AuPd₃Ba₈ (space group R3̄m), 197Au Mössbauer effect by r²SCAN+rVV10 -> quadrupole splitting (Au) -0.66 mm/s, field gradient Vzz (Au) -6.19 ×10²¹ V/m², field gradient's asymmetry (Au) 0.00
K3Cu3Th2S7 (space group Cmcm), on the r2SCAN structure by G0W0 and the Bethe-Salpeter equation, for the lowest exciton, which may be dark or indirect -> calculated optical gap 2.35 eV; vs observed: optical gap 2.49 eV (at an unstated temperature, by optical spectroscopy)
HfCuTlSe₃ (space group Cmcm) by r²SCAN + SOC (remark: The undoped crystal's own electrons and holes change the coefficient by 10 μV/K or more up to 10¹⁸ per cm³ at 600 K and up to 10¹⁹ at 900 K, and the second set's often at heavier doping and lower temperature too. Those values hang on the gap, and on giving electrons and holes the same relaxation time. r2SCAN usually makes a gap too narrow. HSE06 gives these bands a gap of 1.19 eV) -> undoped Seebeck coefficient (600 K) 9 μV/K
HgLiO (space group C2/m) by r²SCAN+rVV10 -> field gradient Vzz (Hg) -66.4 ×10²¹ V/m², field gradient's asymmetry (Hg) 0.14
ZnSnP₂ (100)/InP (100) interface, coincidence cell 2 by r²SCAN+rVV10 with dielectric-dependent hybrid r²SCAN band edges (remark: not checked against measurements) -> valence offset (film less substrate) 0.20 eV
Ba3SrTa2O9 (space group P63/m) by DFT (r2SCAN) -> electron polaron mass 6.9 m_e
bowieite (Rh₂S₃), with r2SCAN cell and atomic positions by G₀W₀@r²SCAN, plus r²SCAN's shift by spin-orbit coupling -> calculated band gap 0.76 eV; vs observed: band gap 0.8 eV (orthorhombic, thermal gap)
FrHPo (space group Amm2) by r²SCAN+rVV10 -> daylight through a 10 nm film 80 %
Ag₅IrSc₆ (space group Cmmm) by DFT (r2SCAN) -> field gradient Vzz (Ir) -4.25 ×10²¹ V/m², field gradient's asymmetry (Ir) 0.45, quadrupole coupling size (Ir) 83.9 MHz, highest NQR line (Ir) 43.4 MHz
VZn₂N₃ (space group Cmc2₁), nitrogen monovacancy (v(N)), Wyckoff position 8b at (0.15, 0.18, 0.39) by r²SCAN with HSE06 band edges -> unpaired electrons (charge -1) 2
Pt₅RhV₂ (space group Pbam) by r²SCAN + SOC -> magnetic anisotropy constant 0.38 MJ/m³, magnetic anisotropy energy 0.14 meV per magnetic atom
Cr2PdPt9 (space group P4/mmm) by r²SCAN + SOC -> orbital moments (spins along c, Pd) 0.002 μB, orbital moments (spins along a, Pd) -0.004 μB
ordered Sr₀.₂Ca₀.₈O (space group C2/m), manganese substituting for calcium (Mn(Ca)), Wyckoff 4i, x = 0.4, y = 0, z = 0.6, growth conditions giving the defect its lowest formation energy by r²SCAN with HSE06 band edges -> formation energy with Fermi level at valence band top (charge 0) 0.66 eV
Cu₃TaS₄ (110)/BeTe (110) by r²SCAN+rVV10 -> work of separation 0.57 J/m², interface dipole 1.59 eV
pseudowollastonite-type BaGeO₃, lanthanum substituting for barium (La(Ba)), Wyckoff position 8f (0.09, 0.24, 0.5), at the chemical potential limit most favorable to the defect by r²SCAN with HSE06 band edges -> formation energy with Fermi level at valence band top (charge +1) -3.07 eV, formation energy with Fermi level at valence band top (charge -1) 6.08 eV
Cr₂La₂C₂N (space group C2/m) by r²SCAN + SOC -> orbital moments (spins along [0.73 0 1], La) -0.002 μB, orbital moments (spins along [0.73 0 1], Cr) -0.012 μB, orbital moments (spins along b, La) 0.000 μB